{"compound": "InGaS3", "space_group": "Cmc21", "system": "-2% uniaxial strain along [100]", "method": "MACE-MPA-0+D3(BJ) (machine-learned potential)", "elastic strain energy [meV/atom]": 2.679, "uniaxial stress σ (positive in tension) [GPa]": -1.982}
{"compound": "Cs3RbAu4", "space_group": "Pm-3m", "method": "GGA-PBEsol", "C44 [GPa]": 1.85, "polycrystalline Poisson's ratio ν (Hill average)": 0.317, "v_L (polycrystal) [km/s]": 1.640, "v_t (polycrystal) [km/s]": 0.848, "θ_D^el [K]": 79.96}
{"compound": "Ge2SnS4", "space_group": "C2/m", "method": "GGA-PBEsol", "mean separation ⟨d⟩ between sulfur and its 4 closest neighbors [Å]": 2.628}
{"compound": "CuGeP2", "space_group": "I-42d", "method": "r²SCAN+rVV10", "calculated E_g [eV]": 0.0}
{"compound": "LaW2Si2C", "space_group": "P4/mmm", "method": "HSE06 hybrid DFT", "B_0 [GPa]": 195}
{"compound": "NaPS2", "space_group": "Cc", "method": "GGA-PBEsol", "mean electronic dielectric constant ε_∞": 5.240, "static refractive index n(0) averaged over directions": 2.289}
{"compound": "V2Pt3", "space_group": "I4/mmm", "method": "GGA-PBEsol", "softest optical mode frequency at q = 0 (negative if unstable) [cm⁻¹]": 72.44}
{"compound": "Mg2YCu2", "space_group": "I4/mmm", "method": "HSE06 hybrid DFT", "remark": "without LO-TO splitting", "highest phonon wavenumber at q = 0 (without LO–TO splitting) [cm⁻¹]": 327}
{"compound": "W4SiC2P", "space_group": "P-6m2", "system": "on the lattice of Nb4SiC2P", "method": "HISS+SOC", "average DOS within approximately ±0.2 eV of the Fermi level [states/eV per atom]": 0.422}
{"compound": "YAgSe2", "space_group": "C2/m", "method": "r2SCAN meta-GGA", "mean electronic dielectric constant ε_∞": 6.955, "static refractive index n(0) averaged over directions": 2.637}
{"compound": "Sc2SiGe", "space_group": "Amm2", "method": "HSE06 hybrid DFT", "remark": "without LO-TO splitting", "highest phonon wavenumber at q = 0 (without LO–TO splitting) [cm⁻¹]": 340}
{"compound": "WC-type zirconium monosulfide", "space_group": "P-6m2", "system": "-2% biaxial strain in the (10-10) plane", "method": "r²SCAN+SOC", "cell volume per atom [Å³ per atom]": 17, "measured": "unstrained ZrS (P4/nmm): volume = 19.88 Å³/atom (diffraction)"}
{"compound": "Bi2O2BrI", "space_group": "P4mm", "method": "PBEsol+D3(BJ)", "remark": "doubtful: it relaxed to a cell whose proportions differ from the given one's by over 8%", "cell volume per atom [Å³ per atom]": 21}
{"compound": "titanium dioxide", "space_group": "Pnma", "method": "r2SCAN meta-GGA", "cell volume per atom [Å³ per atom]": 10, "measured": "volume = 11.43 Å³/atom (diffraction)"}
{"compound": "Ti2TaVC2", "space_group": "Cm", "method": "GGA-PBEsol", "calculated E_g [eV]": 0.0}
{"compound": "Pb2MgSnS4", "space_group": "P2/m", "method": "r2SCAN meta-GGA", "mass per unit volume [g/cm³]": 5.961, "average nearest-neighbor distance [Å]": 2.804, "a-axis length [Å]": 7.038, "cell parameter along the b axis [Å]": 4.045, "cell length c [Å]": 7.096, "angle β between the conventional lattice vectors a and c [°]": 109.0}